First-principles data

Compound & Symmetry & System & Functional & Calculated electronic band gap [eV] & expt. \\
\hline
monoclinic HfSi$_{3}$O$_{8}$ & P2 & -0.75% (001) biaxial strain & HSE06@PBE & 6.68 & - \\
Pt2NCl & P-4m2 & +0.8% biaxial strain in the (001) plane & HSE06 & 0.00 & - \\
tetragonal Ba$_{2}$ZnN$_{2}$ & I4/mmm & - & PBEsol & 0.42 & - \\
LiNbO3-type MgSiO$_{3}$ & - & - & r2SCAN & 6.44 & MgSiO3 (enstatite, Pbca): band gap 8.8 eV (300 K, normal-incidence specular reflectance) \\
monoclinic Mo$_{3}$VSe$_{4}$Te$_{4}$ & Cm & - & rev-vdW-DF2 & 0.00 & - \\
cubic perovskite PbSnO$_{3}$ & - & - & PW91 & 1.49 & PbSnO3 (Fd-3m): band gap 2.8 eV (powder, UV-vis diffuse reflectance) \\
cubic SrTiO$_{3}$ & - & - & PBE & 1.80 & band gap 3.25 eV (perovskite, indirect) \\
monoclinic TiMo$_{2}$NiGe$_{8}$ & Pm & - & SCAN & 0.00 & - \\